Simulation summary

Task: estimate the r2SCAN meta-GGA result for monoclinic Zr2CuSi (C2/m).
Answer: formation energy -0.59 eV/atom

Task: estimate the r2SCAN+rVV10 result for tetragonal Cu2Hg2O5 (I4_1/a).
Answer: formation energy -0.44 eV/atom

Task: estimate the r2SCAN+U result for orthorhombic Ca4NiO5 (Immm).
Answer: formation energy -2.81 eV/atom

Q: What does r2SCANh give for PrY3H6 (R-3m)?
A: The formation energy is -0.69 eV/atom.

Task: estimate the r2SCAN+rVV10 result for CdAl3Sb5 (P1).
Answer: formation energy -0.01 eV/atom

Task: estimate the r2SCAN meta-GGA result for MAX-phase Mn2GaC.
Answer: formation energy -0.17 eV/atom

Q: What does r2SCAN+rVV10 give for rhombohedral CsHgBr3 (R-3c)?
A: The formation energy is -1.17 eV/atom.

Task: estimate the r2SCAN+rVV10 result for orthorhombic Zn3ZrS5 (Pmn2_1).
Answer: formation energy -1.23 eV/atom

Task: estimate the r2SCAN meta-GGA result for monoclinic LaTa5N4 (P2/m).
Answer: formation energy -1.16 eV/atom

Task: estimate the r2SCAN+rVV10 result for trigonal In2Ge2S3 (P3m1).
Answer: formation energy -0.51 eV/atom

Task: estimate the r2SCAN+rVV10 result for trigonal PtHfTeSe6 (P3m1).
Answer: formation energy -0.65 eV/atom

Q: What does r2SCAN+rVV10 give for Pt3InAs5 (Pca21)?
A: The formation energy is -0.49 eV/atom.

Q: What does r2SCAN meta-GGA give for rhombohedral BaIn2Sn2Sb2 (R-3m)?
A: The formation energy is -0.49 eV/atom.

Q: What does r2SCAN meta-GGA give for tetragonal Fe3CuAl6 (P4/mmm)?
A: The formation energy is -0.25 eV/atom.

In experiments on Ti2O3 (corundum, R-3c), the formation enthalpy is -1537 kJ/mol.
Task: estimate the r2SCAN+U result for orthorhombic Ti2O3 (Cmcm).
Answer: formation energy -3.06 eV/atom

Task: estimate the r2SCAN meta-GGA result for hexagonal Ca3MnN3 (P6_3/m).
Answer: formation energy -1.02 eV/atom

Task: estimate the r2SCAN meta-GGA result for orthorhombic TlCu3Ti2S5 (Cmcm).
Answer: formation energy -0.88 eV/atom

Experimentally, PdF2 (P42/mnm) has a formation enthalpy of -495 kJ/mol (at 298 K, by solution calorimetry).
Q: What does r2SCAN meta-GGA give for rutile-type PdF2?
A: The formation energy is -1.41 eV/atom.

Task: estimate the r2SCAN meta-GGA result for BaLaSn2N3 (P1).
Answer: formation energy -0.68 eV/atom

Q: What does r2SCAN meta-GGA give for Co12Rh3Pt (Im-3m)?
A: The formation energy is -0.02 eV/atom.

Q: What does r2SCAN+rVV10 give for IrWSe5 (P-1)?
A: The formation energy is -0.39 eV/atom.

Task: estimate the r2SCAN meta-GGA result for orthorhombic Li2Pt5Al (Immm).
Answer: formation energy -0.70 eV/atom

Task: estimate the r2SCAN meta-GGA result for orthorhombic ordered Sc0.25Ga0.75N (Pmn2_1).
Answer: formation energy -0.97 eV/atom

Task: estimate the r2SCAN meta-GGA result for cubic Mn2ZnAl (Fm-3m).
Answer: formation energy -0.17 eV/atom

Task: estimate the r2SCAN meta-GGA result for trigonal KBiIrO6 (P312).
Answer: formation energy -0.99 eV/atom

Task: estimate the r2SCAN meta-GGA result for monoclinic AuGeN (P2_1/m).
Answer: formation energy -0.04 eV/atom

Q: What does r2SCAN meta-GGA give for Sr3La2As4 (Cmcm)?
A: The formation energy is -1.44 eV/atom.

Task: estimate the r2SCAN meta-GGA result for triclinic BaCo4N2 (P-1).
Answer: formation energy -0.24 eV/atom

Task: estimate the r2SCAN meta-GGA result for KSrV2O5F (P4/mmm).
Answer: formation energy -2.88 eV/atom

Task: estimate the r2SCAN+rVV10 result for TiNb4Te8 (P63/mmc).
Answer: formation energy -0.63 eV/atom

Task: estimate the r2SCAN+rVV10 result for Sn3SiO5 (Pmc21).
Answer: formation energy -1.94 eV/atom

Q: What does r2SCAN meta-GGA give for Y3SnH4 (P4/mmm)?
A: The formation energy is -0.81 eV/atom.